Calculated properties

[DFT (PBEsol)] cubic lead aluminum tin oxide PbAl2SnO6 (Fm-3m), lattice fixed to that of PbV2SnO6: density of states N(E) averaged over approximately EF ± 0.2 eV = 0.655 states/eV per atom
[HSEsol] NaAlTe2 (I4/mcm): calculated E_gap = 1.92 eV
[DFT (PBE)] cubic perovskite CsF3Hg, biaxially strained by +2.4% in the (001) plane: total energy per atom referenced to zero strain = 6.007 meV per atom, average in-plane stress (tensile positive) = 1.805 GPa
[r2SCAN meta-GGA] trigonal La-Mg-In compound La2MgIn9 (P-3m1), under biaxial strain of +3% in the (0001) plane, other dimensions fixed: average nearest-neighbor distance = 3.318 Å, minimum first-shell distance around La = 3.423 Å, maximum first-shell La–neighbour separation r_max = 3.461 Å
[PBE+D3(BJ)] monoclinic BiSbSeTe2 (Cm), biaxially strained by +4.5% in the (001) plane: calculated minimum direct energy gap = 0.172 eV
[SevenNet-l3i5 (machine-learned potential)] hexagonal niobium molybdenum nitride NbMoN2 (P-6): elastic constant C44 = 107.3 GPa
[HSE06 hybrid DFT] 4H-silicon carbide, under uniaxial strain of -0.8% in the [0001] direction: calculated E_gap = 3.31 eV; vs measured: unstrained SiC (4H, P63mc): band gap = 3.26 eV (300 K)
[DFT (PBEsol)] wurtzite Si0.5Ge0.5 (P6_3mc): calculated minimum direct energy gap = 0.388 eV
[SevenNet-0 (machine-learned potential)] tetragonal AsBiGa2 (P-4m2), biaxially strained by -0.75% in the (110) plane: total energy per atom referenced to zero strain = 0.486 meV per atom, average in-plane stress (tensile positive) = -0.364 GPa
[rev-vdW-DF2] trigonal GeSb2Sc2Se7 (P-3m1), biaxially strained by -1.5% in the (0001) plane: cell parameter a = 3.895 Å, c lattice constant = 22.67 Å, volumetric mass density = 5.344 g/cm^3, average nearest-neighbor distance = 2.748 Å, minimum first-shell distance around Sc = 2.615 Å, maximum first-shell Sc–neighbour separation r_max = 2.863 Å
[DFT-LDA] indium gallium telluride In5GaTe6, sheet: conduction band minimum below the vacuum level = 3.99 eV
[SevenNet-l3i5+D3(BJ) (machine-learned potential)] orthorhombic ordered Mg0.8Zn0.2O (Immm): B0 = 156 GPa
[DFT (PBE)] A-type lanthanum oxide, under uniaxial strain of -2% in the [0001] direction: lowest zone-centre optic mode frequency (negative when imaginary) = 100.5 1/cm, average ε∞ = 4.785, polarization-averaged long-wavelength refractive index = 2.188, birefringence (ne − no) = -0.016; vs measured: unstrained La2O3 (P-3m1): electronic permittivity = 4 (refractive index squared), refractive index = 2.03 (at 589 nm)
[DFT-LDA] orthorhombic antimony sulfoiodide (Pnma): V/N = 27.6 Å³/atom; vs measured: volume = 29.49 Å³/atom (diffraction)
[MACE-MPA-0 (machine-learned potential)] rhombohedral GeMgO6Sn2 (R3) (remark: without LO-TO splitting): top zone-centre optical mode = 598 1/cm
[r2SCAN meta-GGA] trigonal Ni-Zn-Sn compound NiZnSn2 (P-3m1), biaxially strained by -3% in the (0001) plane: V/N = 18.3 Å³/atom